DFT results

With HSE06, we obtain for BaIrPtO6 (P312) an atomic volume of 15 Å³ per atom.
Calculations on SnSi6C2Ge5 (R3m) with PET-OMAD-S (machine-learned potential) yield an atomic volume of 19 Å³ per atom.
With rVV10, we obtain for C9H8INO2S (P-1) (at 1.5 GPa) an atomic volume of 11 Å³ per atom. When C9H8INO2S (P-1) at ambient pressure is measured, the volume is 12.69 Å³/atom (298 K, diffraction).
Calculations on BaCu2O2 (I41/amd) with PBEsol yield an atomic volume of 16 Å³ per atom. In the lab, it shows a volume of 16.48 Å³/atom (diffraction).
Calculations on Al5Rh6Ti (Cmmm) with PBEsol yield an atomic volume of 13 Å³ per atom.
Calculations on ScYTe (P4/nmm) with PET-MAD-S 1.6 (machine-learned potential) yield an atomic volume of 25 Å³ per atom.
With r²SCAN+rVV10, we obtain for Pb3Sb2O8 (C2/m) (+1.5% biaxial strain in the (001) plane) an atomic volume of 16 Å³ per atom.
With r²SCAN, we obtain for Co4ZnMgS8 (F-43m) (-3% biaxial strain in the (111) plane) an atomic volume of 15 Å³ per atom.
With r²SCAN, we obtain for Pd2GeSi (Pmc21) an atomic volume of 15 Å³ per atom.
With PET-OMat-S (machine-learned potential), we obtain for Pb3Pt2Se3Te2 (R-3m) an atomic volume of 26 Å³ per atom.
With PBEsol, we obtain for Sn2Sr (C2/m) an atomic volume of 32 Å³ per atom.
With MACE-MPA-0 (machine-learned potential), we obtain for Li2YSbS4 (I-4m2) an atomic volume of 21 Å³ per atom.
Calculations on Cd2PbRb2Se4 (C2/m) (at 4 GPa) with PBEsol yield an atomic volume of 27 Å³ per atom.
With SevenNet-0+D3(BJ) (machine-learned potential), we obtain for SbAs7O12 (P1) an atomic volume of 16 Å³ per atom.
Calculations on Ni2PtCo2Cu3 (Fmmm) with HSE06 (remark: doubtful: it relaxed to a cell whose proportions differ from the given one's by over 8%) yield an atomic volume of 13 Å³ per atom.
Calculations on Al8N2P4SbAs (Fmm2) (+3% uniaxial strain along [001]) with PBEsol yield an atomic volume of 19 Å³ per atom.
With PET-OMAD-S+D3(BJ) (machine-learned potential), we obtain for Sc6SnTe10 (R-3m) an atomic volume of 27 Å³ per atom.
With MS2, we obtain for Sb6TeO12 (R-3) an atomic volume of 16 Å³ per atom.
Calculations on Co2YSi2 (I4/mmm) (at 20 GPa) with AM05 yield an atomic volume of 13 Å³ per atom.
Calculations on cubic perovskite FeBaO3 (+2.4% uniaxial strain along [001]) with TM yield an atomic volume of 12 Å³ per atom. As measured, unstrained FeBaO3 (R3m) has a volume of 13.08 Å³/atom (293 K, diffraction).
Calculations on In4NAsBi2 (P3m1) with PET-OMat-S (machine-learned potential) yield an atomic volume of 31 Å³ per atom.
Calculations on In7GaAs4Bi4 (Pm) (-0.5% uniaxial strain along [010]) with PBEsol yield an atomic volume of 32 Å³ per atom.
Calculations on NiIrCrTa (Pmmm) with PET-OMat-S (machine-learned potential) yield an atomic volume of 14 Å³ per atom.
With PBEsol, we obtain for CuMgBa (P4/nmm) (-2% biaxial strain in the (001) plane) an atomic volume of 28 Å³ per atom.